Simulation summary

crystal & symmetry & theory & remark & volume [Å³/atom] & experiment \\
\hline
tetragonal BaSrSO & I$\bar{4}$m2 & DFT-r2SCAN & - & 25.2 & - \\
ScI3 & R-3 & rVV10 & - & 37.9 & - \\
rhombohedral TiCl$_{2}$ & R3m & r²SCAN+rVV10 & - & 19.1 & - \\
La3LuAl4O12 & Im-3m & DFT-r2SCAN & - & 10.6 & - \\
tetragonal ScTi$_{2}$Ni$_{3}$ & P4/mmm & MACE-MPA-0 (machine-learned potential) & - & 14.5 & - \\
Ag6AsPO6 & R3 & MACE-MPA-0 (machine-learned potential) & - & 14.4 & - \\
MgHgS2 & Pmc21 & SevenNet-0+D3(BJ) (machine-learned potential) & - & 24.2 & - \\
InCrO3 & Pnma & DFT-r2SCAN & not the ground state & 10.5 & - \\
hexagonal Nb$_{2}$IrCo$_{3}$ & P6$_{3}$/mmc & DFT-PBEsol & - & 13.1 & - \\
tetragonal BaNi$_{2}$SnSb & P4/nmm & DFT-PBEsol & - & 21.1 & - \\
monoclinic PVS$_{4}$ & C2/m & rVV10 & - & 20.3 & - \\
monoclinic VH$_{4}$O$_{2}$Cl$_{2}$ & C2/m & DFT-PBEsol & not the ground state & 12.2 & - \\
orthorhombic ScPt$_{2}$Ge & Cmcm & DFT-r2SCAN & - & 16.6 & - \\
orthorhombic Sr$_{3}$InAlSi$_{2}$ & Imm2 & DFT-PBEsol & - & 28.0 & - \\
BaCuAs & I41md & MACE-MPA-0 (machine-learned potential) & - & 25.7 & - \\
LiC2HO2 & P-1 & DFT-PBEsol & - & 9.7 & volume 9.79 Å³/atom (120 K, diffraction) \\